Calculated properties

- KPrS₂ (R-3m), (0001) biaxial strain, ε = -0.8%: vdW-DF2 spin polarisation near the Fermi level 100 %, maximum local spin moment 1.925 μ_B
- C₃H₅AuClN (P2₁/m), at 8 gigapascals: rVV10 (remark: doubtful: the cell isn't fully relaxed) volume per atom 9.4 Å3/atom
- OP₂Yb₄ (I4/mmm): r2SCAN meta-GGA electron effective mass 0.23 m₀
- S₂Sc₂Se (Immm): DFT (PBEsol) harmonic average of the effective mass of holes over crystal directions 0.307 m₀, polycrystalline shear modulus in the Voigt-Reuss-Hill approximation 36.30 GPa, E_Hill 90.23 GPa, ν (Hill average) 0.243, longitudinal acoustic velocity (polycrystalline average) 5.513 km s⁻¹
- V2SnO6 (C2/c), on the lattice of Ta2SnO6: r2SCAN meta-GGA average nearest-neighbor distance 1.774 Å, V-site bond length averaged over the 6 nearest neighbours 1.986 Å
- C₄H₆N₄O₃S₂ (P-1), at 1 gigapascals: HSE06+D3 electron effective mass 2.59 m₀
- Ca₅Mn₅O₁₃ (P4/m): PET-OMat-S (machine-learned potential) (remark: not the ground state) lowest zone-center optical phonon frequency (negative if imaginary) -73.31 1/cm
- Li3VSe4 (Imm2): MACE-MPA-0 (machine-learned potential) formation enthalpy -0.82 eV atom⁻¹
- Ag₂GaInS₄ (P-3m1): DFT (PBEsol) polycrystalline shear modulus in the Voigt-Reuss-Hill approximation 13.29 GPa, E_Hill 37.38 GPa, C11 80.89 GPa, C12 38.49 GPa, C13 45.91 GPa
- NaCaAs (F-43m): HSE06+BSE median energy of optical excitations 3.737 eV
- sellaite (magnesium fluoride): TM calculated band-gap energy 7.05 eV [measured: band gap 12.4 eV (reflectance)]
- NbO₆ScSr₂ (Fm-3m): WC (remark: doubtful: it includes the strain energy of another functional's geometry) formation enthalpy -3.31 eV atom⁻¹